When LuIn3 (Pm-3m) is measured, the volume is 23.59 Å³/atom (diffraction). When LuIn3 [Pm-3m] is calculated with DFT (PBEsol), the volume is 23 Å^3/atom. When Cd6S5Se [P3m1] is calculated with Stillinger-Weber (force field) (remark: without LO-TO splitting), the ω_max(Γ) is 379 1/cm. Experimentally, MnSb (P63/mmc) has a saturation moment per atom of 1.75 μB. We ran revTPSS on MnSb [P6_3/mmc] and found that its magnetic moment is 1.5 μB per atom. We ran PBE0@PBE on MgCdS2 [P3m1] and found that its computed band gap is 3.6 eV. We ran DFT (r2SCAN) on V5MoN6 [P-6m2] and found that its crystal density is 6.826 g/cm^3, its mean nearest-neighbor separation is 2.069 angstrom, its unit-cell edge length a is 2.763 angstrom, its length of lattice vector c is 15.99 angstrom and its mean distance d_avg of the 6 nearest atoms from the V site is 2.069 angstrom. When LuScF6 [P-3m1] is calculated with WC (remark: doubtful), the effective mass of electrons is 6.78 m_0. When Sn4PbGe3 [Pm] (+0.75% shear strain between [010] and [001]) is calculated with DFT (PBEsol), the computed band gap is 0.0 eV. When In4PAs3 [R3m] ((0001) plane strained biaxially by +4.5%) is calculated with PET-OMat-S (machine-learned potential), the ΔE vs. the undeformed cell is 35.92 meV per atom and the average in-plane stress (tensile positive) is 4.089 GPa. When HfGe4SiN8 [C2/m] is calculated with DFT (PBE), the volume is 11 Å^3/atom. When Hg4Cr2As3I3 [Pm] ((100) plane strained biaxially by +0.75%) is calculated with DFT-LDA, the magnetic moment is 0.7 μB per atom. We ran DFT (PBEsol) on cubic perovskite CsMgF3 (uniaxial strain ∥ [111]: +1.5%) and found that its ΔE vs. the undeformed cell is 0.927 meV per atom and its tension-positive uniaxial stress is 1.803 GPa. We ran PBE0 on Li2MgZrO4 [I-4m2] (uniaxial strain ∥ [001]: -0.8%) and found that its computed direct gap Eg,dir is 5.677 eV.